| compound | space group | system | lab value | functional | remark | mean atomic volume [A^3/atom] |
|---|---|---|---|---|---|---|
| LiLuNiSi | F-43m | - | - | PET-OMat-S (machine-learned potential) | - | 14.3 |
| Zr3O | P6322 | -1% biaxial strain in the (0001) plane | unstrained Zr3O (R-3c): volume 17.83 Å³/atom (diffraction) | r2SCAN | - | 17.7 |
| Sc3GaAl2N6 | Cm | +0.8% uniaxial strain along [001] | - | PET-MAD-S 1.6+D3(BJ) (machine-learned potential) | - | 12.0 |
| CsKCu2C4 | P4/mmm | +1.5% biaxial strain in the (001) plane | - | PBEsol | - | 26.1 |
| SrLi2Y3S6 | C2/m | - | - | r²SCAN+SOC | - | 22.0 |
| Mn2CoGe | F-43m | at 16 GPa | - | PBEsol | - | 10.7 |
| gittinsite (CaZrSi2O7) | - | - | volume 12.38 Å³/atom (diffraction) | HSE06 | - | 12.4 |
| Ni3Cu2Ga | Cmmm | - | - | r2SCAN | - | 11.2 |
| Sr3Bi2Se6 | R-3m | - | - | HSE06+D3 | - | 29.8 |
| BiTaO4 | I41/amd | - | BiTaO4 (Pnna): volume 13.72 Å³/atom (diffraction) | PET-MAD-S 1.6 (machine-learned potential) | - | 15.6 |
| LaZn2GeC | Cmcm | +1.6% biaxial strain in the (001) plane | - | PBEsol | - | 17.4 |
| TaNb | P4/nmm | - | - | PBEsol | - | 17.6 |
| Ti5CrMn6 | Immm | +1.5% uniaxial strain along [010] | - | PBEsol | - | 12.4 |
| CoNi2Ag3Sn6 | Pm | - | - | PBEsol | - | 19.0 |
| Cd2GeSe4 | Aem2 | - | - | PBEsol | doubtful: it relaxed to a cell whose proportions differ from the given one's by over 8% | 25.9 |
| A15 molybdenum | - | - | Mo (Im-3m): volume 15.57 Å³/atom (diffraction) | PET-OMat-S (machine-learned potential) | - | 16.0 |
| AlLuO3 | R-3c | - | - | SCAN | - | 12.6 |
| InAlPBi | P3m1 | - | - | r2SCAN | - | 28.4 |
| C4H4O2 | P2_1 | - | volume 10.63 Å³/atom (190 K, diffraction) | r²SCAN+D3(BJ) | - | 9.8 |
| Ba3Be3As2PH3 | R3 | +1.6% biaxial strain in the (10-10) plane | - | HSE06 | - | 18.3 |
| MnPtNi2 | P4/mmm | - | - | PBEsol | - | 12.1 |
| In2AsP | Cm | - | - | GFN1-xTB (tight binding) | - | 27.2 |
| BeAg2SnTe4 | P1 | - | - | PBEsol | - | 29.4 |
| Pt2NiZn | Pmmm | spins alternating (001) planes | - | PBEsol | - | 13.4 |